First-principles data

Calculations on half-Heusler ZrIrAs (space group F-43m) with r2SCAN+rVV10 yield a cell volume per atom of 19.0 Å³ per atom.

Calculations on LaBeSi (space group I41md) with r²SCAN yield a cell volume per atom of 20.4 Å³ per atom.

With r²SCAN, we obtain for NaN3 (space group P-6m2) a cell volume per atom of 14.3 Å³ per atom.

As measured, IrAs2 (P21/c) has a volume of 17.34 Å³/atom (diffraction). With r²SCAN, we obtain for IrAs2 (space group Pa-3) a cell volume per atom of 17.7 Å³ per atom.

With r²SCAN, we obtain for Zn2GeMo2O8 (space group P63cm) a cell volume per atom of 10.8 Å³ per atom.

Calculations on RbTlIn3Br5 (space group P1) with r2SCAN+rVV10 yield a cell volume per atom of 31.8 Å³ per atom.

Calculations on PbICl (space group Pnma) with rev-vdW-DF2 yield a cell volume per atom of 30.2 Å³ per atom.

With r2SCAN+D4, we obtain for ThTe2Cl2 (space group P-1) a cell volume per atom of 35.0 Å³ per atom.

Calculations on SrAuTeF (space group P4/nmm) with r2SCAN+rVV10 yield a cell volume per atom of 21.9 Å³ per atom.

With r2SCAN+rVV10, we obtain for YBiBr6 (space group R3) a cell volume per atom of 34.7 Å³ per atom.

Calculations on CeZr2O6 (space group Pca21) with PBEsol yield a cell volume per atom of 12.0 Å³ per atom.

Experiment gives PdAs2 (Pa-3) a volume of 17.87 Å³/atom (diffraction). With r²SCAN, we obtain for PdAs2 (space group C2/c) a cell volume per atom of 19.9 Å³ per atom.

With r²SCAN, we obtain for Ni2CuBe2 (space group I4mm) a cell volume per atom of 9.3 Å³ per atom.

Calculations on K2GaAlSi2 (space group P-6m2) with r2SCAN+rVV10 yield a cell volume per atom of 27.3 Å³ per atom.

Calculations on Sr4Ga3Al3O12Te (space group P-43n) with r²SCAN yield a cell volume per atom of 18.7 Å³ per atom.

With r²SCAN, we obtain for Li2CaMgCl6 (space group R3) a cell volume per atom of 21.6 Å³ per atom.

Calculations on Zr4Nb5MoAl2 (space group Amm2) with r²SCAN yield a cell volume per atom of 19.3 Å³ per atom.

Calculations on Li2AuN (space group F-43m) with PBEsol yield a cell volume per atom of 11.2 Å³ per atom.

Calculations on LaYSe4 (space group P4mm) with optB86b-vdW yield a cell volume per atom of 24.1 Å³ per atom.

With r2SCAN+rVV10, we obtain for Ba3Pt2Bi2I (space group R-3m) a cell volume per atom of 34.3 Å³ per atom.

Calculations on ScInF6 (space group Fm-3m) with r²SCAN yield a cell volume per atom of 17.0 Å³ per atom.

In experiments on LaRu2 (Fd-3m), the volume is 19.05 Å³/atom (diffraction). Calculations on C15 LaRu2 with r²SCAN yield a cell volume per atom of 18.9 Å³ per atom.

Calculations on LiOs2Be7Si2 (space group Cm) with r²SCAN yield a cell volume per atom of 9.5 Å³ per atom.

Calculations on CuCdSbSe4 (space group I-4) with r2SCAN+rVV10 yield a cell volume per atom of 25.9 Å³ per atom.

With r²SCAN, we obtain for ErSc3O6 (space group I212121) (no spin) a cell volume per atom of 12.5 Å³ per atom.

Experimentally, FeAs2 (Pnnm) has a volume of 15.19 Å³/atom (diffraction). With r²SCAN, we obtain for FeAs2 (space group Pnnm) a cell volume per atom of 15.0 Å³ per atom.

Calculations on Bi4Re2O13 (space group P21) with r²SCAN yield a cell volume per atom of 16.6 Å³ per atom.

Calculations on CaMgTl2 (space group Fm-3m) with r²SCAN yield a cell volume per atom of 25.9 Å³ per atom.

Calculations on ScInOBr2 (space group Pmmn) with r2SCAN+rVV10 yield a cell volume per atom of 25.0 Å³ per atom.

With r²SCAN, we obtain for Mg5CdTe2O12 (space group P31) a cell volume per atom of 11.5 Å³ per atom.

Calculations on Tl2ThSnTe4 (space group Imma) with r2SCAN+rVV10 yield a cell volume per atom of 35.6 Å³ per atom.

With r²SCAN, we obtain for LiZrIn2 (space group Fm-3m) a cell volume per atom of 21.2 Å³ per atom.